Computed values

compound  space group  case  functional  remark  atomic volume [Å³/atom]  lab value
ordered CdSe0.2Te0.8  I4/mmm  uniaxial strain ∥ [110]: -1%  PBEsol  -  26  -
Au  Fm-3m  -  PBE  -  18  volume 16.96 Å³/atom (diffraction)
vacancy-ordered double perovskite caesium hexachloroplatinate  -  -  WC  -  28  volume 29.41 Å³/atom (diffraction)
AgLi2HF2  P-3m1  -0.75% biaxial strain parallel to (0001)  SevenNet-l3i5 (machine-learned potential)  -  11  -
TiCrCuTe4  Ima2  -  MACE-MPA-0 (machine-learned potential)  doubtful  26  -
Mo3W2Ta  Pm  uniaxial strain ∥ [100]: +1.5%  PET-MAD-S 1.6 (machine-learned potential)  -  16  -
LaIn3  Pm-3m  -  PBEsol  -  26  -
iron monoaluminide (FeAl)  Pm-3m  pressure: 5 GPa  CHGNet 0.3.0 (machine-learned potential)  -  11  FeAl (Pm-3m) at ambient pressure: volume 12.32 Å³/atom (diffraction)
NbTa5N6  P-6  uniaxial strain ∥ [11-20]: -1.2%  PBEsol  -  11  -
pyrite-type platinum diantimonide  -  -  vdW-DF2  -  27  volume 22.28 Å³/atom (diffraction)
In2Cu3ScO6  C2/m  uniaxial strain ∥ [010]: +0.5%  SevenNet-l3i5 (machine-learned potential)  -  14  -
GaIr3  Pm-3m  -  MACE-MPA-0 (machine-learned potential)  -  15  -
Li6NAs  P-6m2  -  PET-OMat-S (machine-learned potential)  -  13  -
wurtzite mercuric sulfide  -  wurtzite-type initial configuration  PET-OMat-S (machine-learned potential)  -  27  HgS (F-43m): volume 25.05 Å³/atom (diffraction)
Zn5CdO6  Cm  uniaxial strain ∥ [100]: -2%  PBE  -  13  -
FeRuTi2O6  R3  uniaxial strain ∥ [11-20]: -2.25%  PET-MAD-S 1.6 (machine-learned potential)  -  10  -
AlNiY3S7  P63  +1% biaxial strain parallel to (0001)  PBE  doubtful  20  -
HgNa3  Fm-3m  pressure: 4.5 GPa  PET-OMat-S (machine-learned potential)  -  23  -
LN (LiNbO3)  C2/m  -  SevenNet-l3i5 (machine-learned potential)  -  13  LiNbO3 (R3c): volume 10.62 Å³/atom (293 K, diffraction)
Sn4Ge2Se3Te3  P2/m  -  PET-MAD-S 1.6 (machine-learned potential)  -  28  -
AuCsSe  Cmcm  +1.5% biaxial strain parallel to (001)  MACE-MPA-0 (machine-learned potential)  -  40  unstrained AuCsSe (Cmcm): volume 35.34 Å³/atom (diffraction)
CdPbSSe  R3m  pressure: 2 GPa  revPBE+D3(BJ)  -  23  -
Nb5N6  P63/mcm  +3% biaxial strain parallel to (0001)  PBEsol  -  11  unstrained Nb5N6 (P63/mcm): volume 11.02 Å³/atom (diffraction)
TiSi3O8  P-4m2  uniaxial strain ∥ [001]: -1%  rigid-ion Morse (force field)  -  18  -